Calculated properties

At the PBEsol level, Au1 Mn1 Sb1 [P4/nmm, no. 129] (remark: not the ground state) shows a volume of 20.2 Å³ per atom. In the lab, Au1 Mn1 Sb1 (F-43m) shows a volume of 21.58 Å³/atom (diffraction). At the PET-OMat-S (machine-learned potential) level, InGaO3 [P63/mmc] shows a volume of 12.0 Å³ per atom. As measured, it has a volume of 11.42 Å³/atom (diffraction). At the PBE level, rocksalt HfN shows a volume of 11.5 Å³ per atom. As measured, it has a volume of 11.53 Å³/atom (diffraction). According to MACE-MPA-0 (machine-learned potential), Ba2 Cu1 O6 Te1 [I4/mmm, no. 139] (+3% isotropic strain within the (110) plane) has a volume of 15.1 Å³ per atom. Experiment gives unstrained Ba2 Cu1 O6 Te1 (I4/m) a volume of 13.50 Å³/atom (diffraction).